Within rev-vdW-DF2, orthorhombic copper germanate is found to have a volume of 12.1 Å³ per atom. When it is measured, the volume is 11.98 Å³/atom (diffraction).
Within DFT (PBEsol), AgAl₁₅Ni₂Ti₃ in Cm is found to have a formation energy of -0.16 eV per atom.
Within DFT-LDA, the point defect Ge_As (site 2 of 3) in As₃In₅PSb in C2 (substituted fraction x = 1/9) (remark: doubtful: it includes the strain energy of another functional's geometry) is found to have a substitution energy of 1.15 eV.
the Cu₂In₃Mg₃Rh (101̄0) surface in P6̄2m (slab thickness = 19.7 Å) was studied in SOGGA, where its density of states within about 0.2 eV of the Fermi level equals 0.370 states/eV per atom.
Within DFT (PBEsol), Mn₂O₈SSe in Amm2 is found to have an electron effective mass of 1.25 electron masses.
The point defect C_N (next to 2 Al, 1 Ga and 1 In) in Al₃GaInN₅ in Cm (substituted fraction x = 1/15) was studied in r2SCAN+rVV10, where its calculated widest gap near the Fermi level equals 1.724 eV.
the CuSr₂ (101) surface in I4/mcm (slab thickness = 10.3 Å) was studied in DFT (PBEsol) (remark: doubtful: the cells may differ in a second way, such as a distortion that only some of them made, so their differences needn't come from the stated change), where its work function equals 2.59 eV.
Within r2SCAN+SOC, the Be₂SSe₄Zn₃ (010) surface in Cm (slab thickness = 7.6 Å) (remark: doubtful: it includes the strain energy of another functional's geometry) is found to have a surface energy of 0.42 J/m².
Within hybrid DFT (HSE06), the ClFr₂H (112̄0) surface in R3̄m (slab thickness = 14.2 Å) is found to have a calculated smallest direct gap of 3.305 eV.
A (111) surface slab of FeGa₆Y₂ (thickness ≈ 15 Å, indices referred to the ordered cell) was studied in hybrid DFT (HSE06), where its magnetic moment equals 0.26 μB per atom.
The (110) surface of MgZr2Mo in P4/mmm (4.8 Å film) was studied in hybrid DFT (HSE06), where its work function equals 3.78 eV.
Within PET-OMat-S (machine-learned potential), CSnY₂ in P6₃/mmc is found to have a shear modulus (Hill average) of 47.09 GPa, a Young's modulus (Hill average) of 116.3 GPa, an elastic constant C11 of 142.8 GPa, an elastic constant C12 of 39.49 GPa, an elastic constant C13 of 36.74 GPa and an elastic constant C33 of 145.3 GPa.
The point defect Sb_Te in bismuth oxytelluride in I4/mmm (substituted fraction x = 1/5) was studied in r2SCAN+rVV10, where its substitution energy equals 1.63 eV.
Within DFT (PBEsol), the Pd₄Sb₂Y (001) surface in P4₂/mnm (slab thickness = 8.6 Å) is found to have a surface energy of 1.33 J/m².
Within DFT (PBEsol), the AgCuF₆ (101̄0) surface in R3̄ (slab thickness = 4.5 Å) is found to have an ionization energy of 8.67 eV.
Within MS-PBEl, N substituting for O (5-fold site) in Ca6TiO8 in Fm-3m (12.5% N) (remark: doubtful: the cells may be in different spin or electronic states, so their differences needn't come from the stated change) is found to have a largest spin moment on one atom of 0.500 μB.
CuFeZr₃ in C2/m was studied in optPBE-vdW, where its density of states within about 0.2 eV of the Fermi level equals 1.003 states/eV per atom.
The neutral point defect Va_O in AsO₆PbV in P312 (simulation box of 27 atoms) was studied in hybrid DFT (HSE06) (remark: doubtful), where its calculated widest gap near the Fermi level equals 1.984 eV.
The point defect As_Ge (next to 1 Ge, 1 Si and 2 Sn) in Ge₂Si₃Sn in Cm (substituted fraction x = 1/12) was studied in SCAN+rVV10, where its calculated widest gap near the Fermi level equals 0.298 eV and its calculated gap between filled and empty levels equals 0.000 eV.
Within DFT (r2SCAN), the neutral point defect v_Pd (12-fold site) in Cu₂GePd₆ in P6̄2m (simulation box of 27 atoms) is found to have a mean outward shift of the defect site's first shell of neighbours of -0.049 Å and a largest shift of a host atom of 0.105 Å.
The point defect La_Y in N₂TaY in R3̄m (substituted fraction x = 1/7) was studied in hybrid DFT (HSE06), where its substitution energy equals 1.26 eV.
Within DD-r2SCANH, Bi₃O₇Ta in C222₁ is found to have a calculated widest gap near the Fermi level of 3.794 eV and a calculated gap between filled and empty levels of 3.794 eV.
A (101̄0) surface slab of Ag₆LaSr₂ (thickness ≈ 14 Å, indexed as {11-20} in the underlying hexagonal cell) was studied in hybrid DFT (HSE06), where its calculated band gap equals 0.00 eV.
Within DFT (PBEsol), a two-dimensional crystal of hafnium molybdate is found to have an ionization energy of 8.83 eV.
fergusonite cerium niobate was studied in DFT (PBEsol), where its lattice constant a equals 7.034 Å, its lattice constant b equals 11.19 Å and its lattice constant c equals 5.111 Å. Experimentally, CeNbO4 (C2/c) has a = 7.261, b = 11.403, c = 5.162 Å (single crystal, 100 K, single-crystal X-ray diffraction, on the paper's own axes).
the Ir₄MgSc₅ (110) surface in P4/mmm (slab thickness = 6.6 Å) was studied in hybrid DFT (HSE06), where its calculated band gap equals 0.00 eV.
Ba₂Ga₂O₅ in C2/m was studied in MACE-MPA-0 (machine-learned potential), where its shear modulus (Hill average) equals 41.17 GPa, its Young's modulus (Hill average) equals 106.0 GPa, its highest zone-centre vibration of the computed cell equals 591.5 cm⁻¹, its Poisson's ratio (Hill average) equals 0.288, its longitudinal speed of sound in a polycrystal equals 4.881 km/s and its transverse speed of sound in a polycrystal equals 2.663 km/s.
Within DFT (r2SCAN), the neutral point defect W_Ta (site 3 of 3) in Al₂C₄Ta₅W in P3̄m1 (simulation box of 48 atoms) is found to have a mean outward shift of the defect site's first shell of neighbours of -0.016 Å and a largest shift of a host atom of 0.023 Å.
The (100) surface of CdZn4Te5 in I-4 (19.4 Å film) was studied in hybrid DFT (HSE06), where its calculated band gap equals 1.91 eV.
Within hybrid DFT (HSE06), the point defect Si_Al in AlAsIn₅N₅ in P3m1 (substituted fraction x = 1/4) is found to have a calculated gap between filled and empty levels of 0.000 eV.
The point defect Cd_Cu in Cu₂O₄Y in C2/c (substituted fraction x = 1/8) was studied in DFT (r2SCAN), where its substitution energy equals -0.32 eV.
Within DFT (r2SCAN), a neutral I vacancy (next to 6 Cs) in Cs3MnI5 in I4/mcm (36-atom cell) is found to have a mean outward shift of the defect site's first shell of neighbours of 0.252 Å and a largest shift of a host atom of 0.303 Å.